Calculated properties

With GGA-PBE, we obtain for rocksalt zirconium nitride (+1.5% biaxial strain in the (001) plane) an average DOS within approximately ±0.2 eV of the Fermi level of 0.344 states/eV per atom, a Fermi-surface average of v_F of 9.820 10⁵ m/s, a strain energy of 9.263 meV atom⁻¹ and an average in-plane normal stress (+ tensile, − compressive) of 7.899 GPa.
With GGA-PBEsol, we obtain for orthorhombic HZO [Pmmm, orthorhombic] a density ρ of 7.369 g/cm³, a mean nearest-neighbour distance of 2.082 Å, a cell parameter a of 3.220 Å, a lattice constant b of 6.833 Å, a unit cell dimension c of 6.835 Å and a ⟨d⟩ from the Zr site to its 6 NNs of 2.093 Å.
Calculations on L11 NiCu [R-3m] with WC (remark: doubtful) yield a net magnetic moment μ of 0.1 μB/atom.
Calculations on Co [Fm-3m] (-1.5% uniaxial strain along [110]) with optB88-vdW yield an average DOS within approximately ±0.2 eV of the Fermi level of 1.142 states/eV per atom, a Fermi-surface average of v_F of 3.711 10⁵ m/s, a spin polarisation in the vicinity of the Fermi level of -72.42 % and a largest local magnetic moment (spin contribution) of 1.589 μ_B. In experiments on Co (cubic close-packed (fcc), nanocrystalline, Fm-3m), the ordered moment is 1.8 μB (film, 21.6 nm, for Co, 300 K, SQUID magnetometry).